Simulation summary

crystal  space group  case  functional  remark  result  experimental value
(1 0 0) Sc2Te surface  C2/m, no. 12  film thickness 7.5 Å  r²SCAN  -  work function 3.60 eV  -
La2Ag4ZnAl3  C222, no. 21  neutral aluminum vacancy (V_{Al}) (5-fold site), 30-atom supercell  HSE  -  density of states within about 0.4 eV of the Fermi level 0.569 states/eV per atom  -
(1 1 0) BeHgS2 surface  I-42d, no. 122  film thickness 5.8 Å  WC  doubtful: it includes the strain energy of another functional's geometry  surface energy 0.44 J/m²  -
(0001) Ru2Co surface  P-3m1, no. 164  film thickness 6.3 Å  optB88-vdW  doubtful: it includes the strain energy of another functional's geometry  surface energy 2.53 J/m²  -
Y2MnS4  Cmc21  As substituting for S (site 4 of 4), 1 in 16  r²SCAN  not the ground state  substitution energy 2.85 eV  -
Ga7Te10  R32, no. 155  -  rev-vdW-DF2  doubtful: it includes the strain energy of another functional's geometry  formation energy -0.30 eV per atom  formation enthalpy = -958 kJ/mol (relying on a tabulated enthalpy of Ga₂Te₃, at 298 K, by the electromotive force method)
Mg2ScSbO6  R3, no. 146  neutral antimony vacancy (V_{Sb}), vs. pure elements, 40 atoms/cell  SevenNet-l3i5 (machine-learned potential)  -  formation energy 12.05 eV  -
hexagonal Ge2Bi2Te5  P-3m1, no. 164  -  r2SCAN+rVV10  -  computed widest gap near the Fermi level 0.750 eV; computed gap between filled and empty levels 0.750 eV  -